[LDA] 2H-Si0.5Ge0.5, aluminum atom occupying a silicon lattice site (Al_Si), sublattice concentration 1/18 (remark: doubtful: it includes the strain energy of another functional's geometry): ΔE_sub = 0.32 eV
[PBEsol] rhombohedral CoFeSi4 (space group No. 166): lattice constant a = 3.769 Å, lattice parameter c = 18.43 Å, D_calc = 4.988 g/cm³, mean nearest-neighbour distance = 2.306 Å, minimum interatomic distance = 2.306 Å
[PBE+D3(BJ)] monoclinic CdO6Sn5 (space group No. 6), sheet, 1-layer slab: ΔEf = -1.12 eV/atom
[r2SCAN] SnPtSe4, sheet: CBM depth below vacuum = 4.74 eV
[PBE0] trigonal Al3AsPSb (space group No. 156), sulfur atom occupying a phosphorus lattice site (S_P), sublattice concentration 1/4: calculated width of the largest electronic gap close to EF = 0.593 eV, calculated energy gap between occupied and unoccupied states = 0.000 eV
[PBE] δ′-NbN (space group P63/mmc), (10-10) surface, 5.2 Å film: mean nearest-neighbour distance = 2.132 Å, separation of the film's two opposite outermost atomic planes = 3.781 Å, minimum interatomic distance = 2.116 Å
[PBEsol] cubic AgW3(111) surface (space group No. 221), film 4.6 angstroms in thickness: workfunction = 4.86 eV
[LDA] orthorhombic FeMnNiPd(110) surface (space group No. 25), film 6.4 angstroms in thickness: workfunction = 4.86 eV
[r2SCAN+D3(BJ)] monoclinic ordered W0.5Mo0.5Te2 (space group No. 8), sheet, 2-layer: mean nearest-neighbour distance = 2.721 Å, distance between the outermost atomic planes = 10.71 Å, mean layer spacing = 7.109 Å
[PBEsol] tetragonal ordered Zr0.5Ti0.5O2 (space group No. 119), bismuth atom occupying a titanium lattice site (Bi_Ti), sublattice concentration 1/5: lattice constant a = 3.926 Å, lattice parameter c = 10.39 Å, mean dopant-site bond length (CN = 6) = 2.196 Å, relative change in volume per atom = 4.499 %
[r2SCAN] monoclinic BaO3Se(100) surface (space group No. 11), film 8.9 angstroms in thickness: CBM depth below vacuum = 0.80 eV
[PBE+D3(BJ)] LiAlO2 (space group P41212), (001) surface, 7.9 Å film (remark: doubtful: it includes the strain energy of another functional's geometry): specific surface energy = 1.87 J/m²
[r2SCAN+rVV10] W4Cr (space group R-3m), (0001) surface, 9.0 Å film (remark: doubtful: it includes the strain energy of another functional's geometry): specific surface energy = 4.39 J/m²
[PBEsol] MnP-type PdSi: average volume per atom = 14.5 Å3/atom; vs observed: volume = 14.65 Å³/atom (diffraction)
[r2SCAN+D3(BJ)-ATM+SOC] orthorhombic AgCuPtZn(110) surface (space group No. 25), film 4.5 angstroms in thickness: density of states N(E) averaged over approximately EF ± 0.2 eV = 0.385 states/eV per atom
[PET-OMat-S (machine-learned potential)] YSc2InAlN5 (space group Imm2), (010) surface, 4.6 Å film: specific surface energy = 0.80 J/m²
[r2SCAN] trigonal S2Se4Zr3 (space group No. 164), arsenic atom occupying a sulfur lattice site (As_S), sublattice concentration 1/8: calculated width of the largest electronic gap close to EF = 0.329 eV, calculated energy gap between occupied and unoccupied states = 0.000 eV
[PBE] 3R-CuLaO2: average volume per atom = 18.6 Å3/atom; vs observed: volume = 18.10 Å³/atom (diffraction)
[LDA] trigonal Ge2Sc2Te5 (space group No. 164), neutral tellurium-on-scandium antisite (Te_Sc), pure-element reservoirs, 36-atom supercell (remark: doubtful: it includes the strain energy of another functional's geometry): E_f = 3.13 eV
[PBE] STeTi, neutral vacancy on the tellurium sublattice (V_Te) in a sheet, 36-atom simulation cell, biaxially strained in-plane by +3%, relative to the pure elements (remark: doubtful: it includes the strain energy of another functional's geometry): E_f = 1.31 eV
[r2SCAN+D3(BJ)] monoclinic SeTe5 (space group No. 5): D_calc = 6.023 g/cm³, mean nearest-neighbour distance = 2.738 Å, lattice constant a = 13.78 Å, unit-cell edge length b = 4.488 Å, lattice parameter c = 7.628 Å, angle between the a and c axes of the conventional cell = 123.0 °
[PBEsol] ZrCuSiAs (space group P4/nmm): calculated band gap = 0.00 eV
[HSE06@PBE] orthorhombic O4Sn3Zn (space group No. 25): calculated minimum vertical band gap = 2.334 eV
[AM05] orthorhombic SnTe4Ti(110) surface (space group No. 74), film 8.5 angstroms in thickness: density of states N(E) averaged over approximately EF ± 0.2 eV = 0.390 states/eV per atom